Calculated properties

DFT-PBE predicts that I substituting for Br in a sheet of Ge2PBr (1 in 8) has a lattice constant a of 3.787 Å, a unit-cell parameter b of 4.617 Å, a thickness between the outermost atoms of 8.877 Å, a mean dopant-site bond length (CN = 2) of 2.884 Å and a ΔA$_{atom}$/A$_{atom}$ of 0.290 %.

PBEsol+D3(BJ) predicts that Rb3KSe2Br12 (space group P-4m2) (remark: doubtful) has a hole effective mass m$_{h}$* harmonically averaged over directions of 1.221 m₀.

DFT-PBEsol predicts that a freestanding sheet of ZrTi$_{3}$Te$_{4}$P$_{2}$ has a mean NN distance of 2.595 Å, a thickness between the outermost atoms of 6.419 Å, a lattice constant a of 3.631 Å, a unit-cell parameter b of 6.295 Å, a mean nearest-neighbour (NN) distance of titanium for a coordination number of 6 of 2.620 Å and a mean nearest-neighbour (NN) distance of zirconium for a coordination number of 6 of 2.708 Å.

DFT (r2SCAN) predicts that a neutral Ru-on-Al antisite defect in LaRu$_{2}$Al$_{2}$B (space group P4/mmm) (24-site supercell) has a DOS near E$_{F}$ (about ±0.4 eV) of 0.502 states/eV per atom.

DFT-PBEsol predicts that Li$_{2}$AlGaO$_{4}$ (space group C222$_{1}$) has an electron band mass of 0.44 m₀.

DFT-PBE predicts that Sn substituting for Mn in MgMn2O4 (space group Fddd) (1 in 8) has a calculated widest DOS gap near the Fermi level E$_{F}$ of 0.273 eV and a calculated energy gap between occupied and unoccupied states of 0.000 eV.

DFT (r2SCAN) predicts that Si replacing Ge in BaHgGeSe$_{4}$ (space group Ama2) (site fraction 1/4) (remark: doubtful: it includes the strain energy of another functional's geometry) has an energy of substitution of -0.64 eV.

HSE06@PBE gives the (010) surface of ordered In0.25Al0.25Ga0.5P (space group Cm, no. 8) (t_film = 4.0 Å) a calculated minimum direct energy gap of 2.881 eV.

Measurements on WS2 (R3m) find an ionisation energy of 5.74 eV (film, 1 layer). r²SCAN+rVV10 gives a sheet of 3R-WS2 (space group R3m) (5 layers) (remark: doubtful) an ionization energy of 5.00 eV.

vdW-DF-cx predicts that Li$_{2}$Sn$_{5}$ (space group P4/mbm) has a calculated electronic band gap of 0.00 eV.

DFT-PBEsol predicts that Hg2SSe (space group P3m1) (remark: doubtful) has a Hill shear modulus of 14.04 GPa, an E$_{Hill}$ of 38.81 GPa, a C$_{11}$ of 74.01 GPa, a C$_{12}$ of 48.90 GPa, a C$_{13}$ of 39.62 GPa and a C$_{33}$ of 87.94 GPa.

hybrid DFT (HSE06) predicts that La$_{2}$YScO$_{6}$(010) (space group Cm) (3.7 Å thick film) has a calculated minimum direct energy gap of 4.404 eV.

DFT-PBEsol predicts that Si replacing As in GaBPAs (space group R3m) (site fraction 1/7) has a DOS near E$_{F}$ (about ±0.4 eV) of 0.130 states/eV per atom.

DFT (LDA) predicts that Fe$_{2}$Co (space group Fmmm) has a DOS near E$_{F}$ (about ±0.2 eV) of 0.628 states/eV per atom, an average band velocity magnitude at E$_{F}$ of 4.183 10⁵ m/s, a DOS spin polarization near E$_{F}$ of -49.52 % and a maximum site-projected spin moment of 2.621 μB.

DFT (r2SCAN) gives MgCdZn$_{2}$O$_{4}$ (space group Amm2) an average volume per atom of 13.5 Å^3/atom.

DFT-PBEsol predicts that cotunnite-type calcium hydride(010) (7.1 Å thick film) has an ionization energy of 4.35 eV.

PBE0@PBE gives a freestanding sheet of InGaSSe (space group R3m) (2-layer-thick film) a calculated electronic band gap of 2.63 eV.

r²SCAN+rVV10 predicts that W$_{2}$MoGe$_{2}$Si$_{4}$(100) (space group Fmm2) (9.2 Å thick film) (remark: doubtful: it includes the strain energy of another functional's geometry) has a surface energy per unit area of 2.47 J/m^2.

DFT-PBE gives In$_{2}$GaSb$_{3}$ (space group Imm2) a lowest Γ-point phonon frequency excluding acoustic modes (imaginary reported as negative) of 37.05 cm-1.

Experimentally, ZnSe (F-43m) has a band gap of 2.8 eV (0 K). hybrid DFT (HSE06) gives zinc(II) selenide (ZnSe) (space group P4/nmm) a calculated electronic band gap of 2.64 eV.

PET-OMat-S (machine-learned potential) gives Ir replacing Ni in half-Heusler ScNiSb (site fraction 1/8) an energy of substitution of 0.10 eV.

PET-OMAD-S (machine-learned potential) gives Ti$_{5}$C$_{2}$N$_{3}$ (space group C2/m) a bulk modulus K of 263 GPa.

When IrSi (Pnma) is measured, the work function is 5.08 eV (photoemission in UHV). DFT (r2SCAN) gives the (001) surface of IrSi (space group P213) (7.1 Å film) a vacuum work function of 4.74 eV.

DFT-PBEsol predicts that InGaAlSb$_{3}$(100) (space group Imm2) (11.1 Å thick film) has an ionization energy of 4.59 eV.

PBE+D3(BJ) predicts that germanium-I (remark: doubtful) has a DOS near E$_{F}$ (about ±0.2 eV) of 0.015 states/eV per atom.

PET-OMat-S (machine-learned potential) predicts that InGaAlAs$_{3}$ (space group P3m1) has an average volume per atom of 25.6 Å^3/atom.

DFT-PBE predicts that a neutral Mg-on-Zn antisite in MgZnO2 (space group P-4m2) (64-atom cell, from the pure elements) has a formation energy E$_{f}$ of -2.32 eV.

PBE0@PBE gives the (11-20) surface of NaYS2 (space group R-3m) (8.0 Å film) an ionization energy of 6.12 eV.

PW91 gives TaNbC (space group Cm) (remark: doubtful: it includes the strain energy of another functional's geometry) an enthalpy of formation of -0.60 eV/atom.

HSE06+D3(BJ) predicts that a freestanding sheet of antimony(III) telluride (Sb$_{2}$Te$_{3}$) (space group R$\bar{3}$m) (2-layer-thick film) has an ionization energy of 4.87 eV.

AM05 predicts that Co replacing Li in lithium hydride (LiH) (space group Fm$\bar{3}$m) (site fraction 1/27) (remark: doubtful: it includes the strain energy of another functional's geometry) has an energy of substitution of 1.26 eV.

PBE+D3(BJ) predicts that Ge replacing Ga (next to 1 Ga and 3 Se) in InGa$_{3}$Te$_{2}$Se$_{2}$ (space group P3m1) (site fraction 1/12) has a lattice constant a of 4.009 Å, a lattice parameter c of 16.53 Å, a mean dopant-site bond length (CN = 4) of 2.587 Å and a ΔV/V (per-atom volumes) of 0.322 %.